Computed values

With rVV10, we obtain for Mn3Si in Fm-3m an a-axis length of 5.634 Å. As measured, it has a = 5.72 Å (D0_3). Calculations on HfAu3 in Pmmn, orthorhombic with BEEF-vdW yield an a-axis length of 4.879 Å, a b lattice parameter of 6.157 Å and a unit-cell parameter c of 4.992 Å. With r2SCAN0, we obtain for hcp Y in P63/mmc an a-axis length of 3.645 Å and a unit-cell parameter c of 5.918 Å. Experimentally, it has a = 3.66 Å (hcp, 298 K). With r2SCAN0, we obtain for Ba4Ga4SnSe12 in P-421c an average volume per atom of 29.3 Å³/atom. As measured, it has a volume of 28.69 Å³/atom (153 K, diffraction). Calculations on PbAlO(BO3) in Pnma, orthorhombic with revPBE yield an average volume per atom of 12.5 Å³/atom. When it is measured, the volume is 11.33 Å³/atom (diffraction). Calculations on dolomite (calcium magnesium carbonate) with r2SCAN+D3 yield an a-axis length of 4.799 Å and a unit-cell parameter c of 15.837 Å. Experimentally, CaMg(CO3)2 (R-3) has a = 4.812 Å (dolomite, single crystal, X-ray diffraction). Calculations on Sr2SnS3F2 in Pnma, orthorhombic (on the r2SCAN structure) with DD-RSH-CAM with spin-orbit coupling yield a theoretical Eg (direct) of 4.12 eV. Calculations on KDP-type ADA with AM05 yield an a-axis length of 7.421 Å and a unit-cell parameter c of 8.653 Å. Measurements on NH6AsO4 (I-42d) find a = 7.694, c = 7.718 Å (tetragonal, paraelectric). Calculations on cubic Laves phase HfZn2 with LAK yield a longitudinal sound speed cl of 4.63 km s⁻¹, a transverse sound velocity vt of 2.74 km s⁻¹ and a characteristic Debye temperature Θ of 352 K. As measured, HfZn2 (Fd-3m) has a Debye temperature of 289 K (cubic Laves phase, MgCu2 type, polycrystal, calorimetric, at 0 K, zero field). With B3LYP, we obtain for zinc aluminate spinel a formation energy of -2.95 eV/atom. As measured, it has a formation enthalpy of -2071.1 kJ/mol (cubic, 298 K). With PBEsol, we obtain for NbFeSb in F-43m a bulk modulus B of 183 GPa. Calculations on zinc-blende gallium antimonide with vdW-DF-cx yield a formation energy of -0.11 eV/atom. When it is measured, the formation enthalpy is -41.8 kJ/mol (298 K). With r2SCAN+U+rVV10, we obtain for WCl4 in C2/m (remark: in its own antiferromagnetic order) a net magnetization of 0.00 μB/atom. Calculations on bunsenite (nickel(II) oxide) with PBEsol+U (remark: on the crystal relaxed again in that, with a U of 6.2 eV on Ni) yield a total (electronic + ionic) dielectric constant of 12.7. Measurements on it find a static permittivity of 11.9 (single crystal, 298 K, dielectric measurement). Calculations on LaAl in Cmcm, orthorhombic with PET-MAD (a learned potential that was trained on r2SCAN), at its own relaxed structure and not DFT's yield an average volume per atom of 26.5 Å³/atom. Calculations on zhangpeishanite (barium chloride fluoride) with HSEsol yield an orientation-averaged shear modulus G of 21.6 GPa, a Young's modulus (isotropic average) of 56.5 GPa, an aggregate Poisson's ratio of 0.308, a C11 of 80.6 GPa, a C12 of 27.3 GPa and a C13 of 39.2 GPa. Measurements on it find a C11 of 71.9 GPa (sound velocities), a C12 of 28.2 GPa (sound velocities) and a C13 of 31.9 GPa (sound velocities). Calculations on SrGeO3 in Pm-3m with r2SCAN+rVV10 yield a theoretical E_gap of 1.05 eV. In the lab, it shows a band gap of 2.7 eV (cubic perovskite). Calculations on MnGa4 in Im-3m, cubic with AM05 yield an a-axis length of 5.515 Å. Experiment gives it a = 5.596 Å (cubic PtHg4 type, 300 K, powder X-ray diffraction). Calculations on AsSeI in P21/c, monoclinic (on the r2SCAN+rVV10 structure) with G0W0@r2SCAN yield a theoretical Eg (direct) of 2.34 eV. Calculations on ScSI in Pmmn, orthorhombic with PBE yield an average volume per atom of 33.6 Å³/atom. With PET-OMATPES (a learned potential that was trained on r2SCAN), at its own relaxed structure and not DFT's, we obtain for β-LiAl in Fd-3m an average volume per atom of 15.7 Å³/atom. With r²SCAN, we obtain for barium gadolinium niobate double perovskite in I4/m, tetragonal a theoretical Eg (direct) of 3.45 eV. Calculations on orthorhombic calcium silicon nitride (on the r2SCAN structure) with HSE06 yield a theoretical Eg (direct) of 4.75 eV. In the lab, it shows an optical gap of 4.16 eV (orthorhombic, approximate value, diffuse reflection spectrum). With PBE0, we obtain for CdCl2-type CoCl2 in R-3m a theoretical Eg (direct) of 5.08 eV. In the lab, it shows an optical gap of 3.35 eV (single crystal, charge-transfer absorption edge). Calculations on CsCl-type RhGa with PBE yield an average volume per atom of 14.0 Å³/atom. Experiment gives RhGa (Pm-3m) a volume of 13.55 Å³/atom (diffraction). Calculations on LiAlO2 in P41212 with rev-vdW-DF2 yield a theoretical Eg (direct) of 4.71 eV. With BLYP, we obtain for thallium cadmium sulfate (Tl2Cd2(SO4)3) in P213, cubic a formation energy of -1.27 eV/atom. Calculations on Fe3Al2Si3O12 garnet with BLYP yield a formation energy of -2.31 eV/atom. In experiments on it, the formation enthalpy is -5263.6 kJ/mol (almandine, 298.15 K). With r2SCAN+D3, we obtain for chalcopyrite ZnSiP2 in I-42d an average volume per atom of 18.6 Å³/atom. Calculations on YRh2 in Fd-3m with HSE06 yield an average volume per atom of 17.4 Å³/atom. When it is measured, the volume is 17.29 Å³/atom (diffraction). With HSEsol, we obtain for alpha-phosphorus sesquisulfide a formation energy of -0.15 eV/atom. Measurements on it find a formation enthalpy of -53.5 kcal/mol (298 K). With revPBE+D3, we obtain for Mn5Si3-type Zr5Si3 in P63/mcm, hexagonal an average volume per atom of 18.4 Å³/atom. Experimentally, it has a volume of 18.71 Å³/atom (diffraction).